First-principles data

tetragonal Ba3Cl2In2O5 in I4/mmm | HSE06 | computed minimum vertical gap between the valence and conduction bands 3.97 eV
monoclinic CuGa3S5 in C2 | r2SCAN | computed minimum vertical gap between the valence and conduction bands 1.53 eV
monoclinic ClCuTe2 in P21/c | HSE06 | computed minimum vertical gap between the valence and conduction bands 1.58 eV
LiBO2 in I-42d | r2SCAN | computed minimum vertical gap between the valence and conduction bands 8.25 eV; vs expt.: LiBO2 (P21/c): optical gap = 7.56 eV (vacuum-UV transmission cutoff)
half-Heusler PtSnTi | HSE06 | computed minimum vertical gap between the valence and conduction bands 2.21 eV
tetragonal O7SnTa2 in I-4m2 | HSE06 | computed minimum vertical gap between the valence and conduction bands 4.66 eV
hexagonal AlCNTh in P63mc | HSE06 | computed minimum vertical gap between the valence and conduction bands 2.48 eV
defect chalcopyrite ZnGa2S4 in I-4 | HSE06 | computed minimum vertical gap between the valence and conduction bands 3.54 eV
tetragonal AgTaTe4Tl2 in I-42m | HSE06 | computed minimum vertical gap between the valence and conduction bands 1.20 eV
monoclinic Cu3Se2Tl in C2/m | HSE06 | computed minimum vertical gap between the valence and conduction bands 0.92 eV
orthorhombic NaNbO7Se2 in Cmc21 | r²SCAN+rVV10 | computed minimum vertical gap between the valence and conduction bands 3.18 eV
orthorhombic S2Sb2Te in Pnma | HSE06 | computed minimum vertical gap between the valence and conduction bands 1.08 eV